Calculated properties

formula  space group  case  functional  result  lab value
BaCuBiSe3  P21/m  -  DFT-PBEsol  a-axis lattice constant 8.911 Å; unit-cell edge length b 4.155 Å; cell parameter along the c axis 9.073 Å; crystal density 6.579 g/cm³; average nearest-neighbor distance 2.740 Å; conventional unit-cell parameter β 103.6 deg  -
Co3Al2Ge2  Immm  +0.5% (100) biaxial strain  DFT-r2SCAN  a-axis lattice constant 3.849 Å; unit-cell edge length b 4.013 Å; cell parameter along the c axis 11.57 Å; crystal density 6.992 g/cm³; average nearest-neighbor distance 2.379 Å; shortest Al nearest-neighbour distance 2.419 Å  -
B11 TiAu  P4/nmm  -  DFT-r2SCAN  a-axis lattice constant 3.328 Å; cell parameter along the c axis 6.091 Å; crystal density 12.05 g/cm³; average nearest-neighbor distance 2.721 Å  a = 3.33 Å (TiCu type (B11), room-temperature phase)
CdHgZn2Se4  I-4  -  DFT-HSE06  a-axis lattice constant 5.945 Å; cell parameter along the c axis 11.76 Å; crystal density 6.070 g/cm³; average nearest-neighbor distance 2.522 Å  -
TaPt2  Cmcm  -  DFT-PBEsol  a-axis lattice constant 8.394 Å; unit-cell edge length b 4.797 Å; cell parameter along the c axis 4.725 Å; crystal density 19.94 g/cm³; average nearest-neighbor distance 2.707 Å  a = 8.403, b = 4.785, c = 4.744 Å (diffraction, on the paper's own axes)
MgZn3S4  P3m1  -  DFT-r2SCAN  a-axis lattice constant 3.854 Å; cell parameter along the c axis 12.64 Å; crystal density 3.561 g/cm³; average nearest-neighbor distance 2.345 Å  -
SrCaSn3O8  Cm  -  DFT-r2SCAN  a-axis lattice constant 11.62 Å; unit-cell edge length b 6.399 Å; cell parameter along the c axis 5.373 Å; crystal density 5.428 g/cm³; average nearest-neighbor distance 2.106 Å; conventional unit-cell parameter β 110.4 deg  -
La2HfZrGe2  Immm  -  DFT-r2SCAN  a-axis lattice constant 4.249 Å; unit-cell edge length b 4.330 Å; cell parameter along the c axis 16.52 Å; crystal density 7.572 g/cm³; average nearest-neighbor distance 2.988 Å  -
LaSc2Ga3  P4/mmm  -1.6% (001) biaxial strain  DFT-r2SCAN  a-axis lattice constant 3.413 Å; cell parameter along the c axis 10.70 Å; crystal density 5.834 g/cm³; average nearest-neighbor distance 2.944 Å; shortest Ga nearest-neighbour distance 2.880 Å; longest Ga–neighbour distance in the first coordination sphere 3.413 Å  -
GeSi3  R3m  -  DFT-r2SCAN  a-axis lattice constant 3.883 Å; cell parameter along the c axis 19.02 Å; crystal density 3.148 g/cm³; average nearest-neighbor distance 2.364 Å; shortest Si nearest-neighbour distance 2.351 Å; longest Si–neighbour distance in the first coordination sphere 2.404 Å  -
Sn3Se4Te2  P3m1  at 1 GPa  r2SCAN+D3(BJ)  a-axis lattice constant 3.903 Å; cell parameter along the c axis 18.71 Å; crystal density 6.238 g/cm³; average nearest-neighbor distance 2.770 Å; shortest Sn nearest-neighbour distance 2.729 Å; longest Sn–neighbour distance in the first coordination sphere 2.892 Å  -
La2NbAsO8  I-4m2  -  DFT-r2SCAN  a-axis lattice constant 7.504 Å; cell parameter along the c axis 6.728 Å; crystal density 5.029 g/cm³; average nearest-neighbor distance 1.886 Å; shortest Nb nearest-neighbour distance 1.844 Å; longest Nb–neighbour distance in the first coordination sphere 1.844 Å  -
hexagonal ZrO  -  -  DFT-r2SCAN  a-axis lattice constant 5.286 Å; cell parameter along the c axis 3.191 Å; crystal density 6.918 g/cm³; average nearest-neighbor distance 2.184 Å; mean separation ⟨d⟩ between zirconium and its 3 closest neighbors 2.224 Å  -
RhCuTe4  P2/m  -  DFT-r2SCAN  a-axis lattice constant 5.409 Å; unit-cell edge length b 3.970 Å; cell parameter along the c axis 7.194 Å; crystal density 7.276 g/cm³; average nearest-neighbor distance 2.622 Å; mean separation ⟨d⟩ between rhodium and its 6 closest neighbors 2.664 Å  -
RuGe2  C2/m  -  DFT-r2SCAN  a-axis lattice constant 8.999 Å; unit-cell edge length b 3.091 Å; cell parameter along the c axis 7.680 Å; crystal density 8.760 g/cm³; average nearest-neighbor distance 2.490 Å; conventional unit-cell parameter β 119.0 deg  -
Ag2TeS3  Cc  -  DFT-PBEsol  a-axis lattice constant 6.801 Å; unit-cell edge length b 11.36 Å; cell parameter along the c axis 7.489 Å; crystal density 5.565 g/cm³; average nearest-neighbor distance 2.429 Å; conventional unit-cell parameter β 114.9 deg  a = 6.783, b = 11.567, c = 7.693 Å (single crystal, 300 K, single-crystal X-ray diffraction, on the paper's own axes)
Cu2GeSTe2  Imm2  -1.5% strain applied along the [001] axis  DFT-r2SCAN  a-axis lattice constant 4.212 Å; unit-cell edge length b 12.30 Å; cell parameter along the c axis 5.484 Å; crystal density 5.695 g/cm³; average nearest-neighbor distance 2.383 Å; shortest Cu nearest-neighbour distance 2.260 Å  -
YMn2GeSi  I4mm  -  DFT-PBEsol  a-axis lattice constant 3.864 Å; cell parameter along the c axis 10.44 Å; crystal density 6.381 g/cm³; average nearest-neighbor distance 2.475 Å  -
Cs3RbLi2P2  Pm  +1.5% strain applied along the [100] axis  DFT-r2SCAN  a-axis lattice constant 6.663 Å; unit-cell edge length b 6.306 Å; cell parameter along the c axis 6.934 Å; crystal density 3.352 g/cm³; average nearest-neighbor distance 3.029 Å; shortest Cs nearest-neighbour distance 3.637 Å  -
Be2SnZn2Te5  Imm2  -  DFT-HSE06  a-axis lattice constant 4.181 Å; unit-cell edge length b 23.51 Å; cell parameter along the c axis 5.744 Å; crystal density 5.325 g/cm³; average nearest-neighbor distance 2.562 Å  -
wurtzite MgTe  -  -  DFT-r2SCAN  a-axis lattice constant 4.577 Å; cell parameter along the c axis 7.456 Å; crystal density 3.730 g/cm³; average nearest-neighbor distance 2.799 Å; shortest Te nearest-neighbour distance 2.799 Å; longest Te–neighbour distance in the first coordination sphere 2.805 Å  a = 4.54, c = 7.39 Å (wurtzite, 298 K), density 3.85 g/cm³ (wurtzite)
SiHF3  Cmc21  at 4.5 GPa  HSE06+D3  a-axis lattice constant 5.353 Å; unit-cell edge length b 5.485 Å; cell parameter along the c axis 7.655 Å; crystal density 2.544 g/cm³; average nearest-neighbor distance 1.524 Å; shortest H nearest-neighbour distance 1.443 Å  -
GaAlN2  P4/nmm  at a pressure of 8 GPa  DFT-r2SCAN  a-axis lattice constant 2.894 Å; cell parameter along the c axis 8.205 Å; crystal density 6.030 g/cm³; average nearest-neighbor distance 2.007 Å; shortest N nearest-neighbour distance 1.977 Å; longest N–neighbour distance in the first coordination sphere 2.131 Å  -
GeSi5  I-4m2  -  DFT-r2SCAN  a-axis lattice constant 3.872 Å; cell parameter along the c axis 16.41 Å; crystal density 2.877 g/cm³; average nearest-neighbor distance 2.364 Å; shortest Ge nearest-neighbour distance 2.390 Å; longest Ge–neighbour distance in the first coordination sphere 2.390 Å  -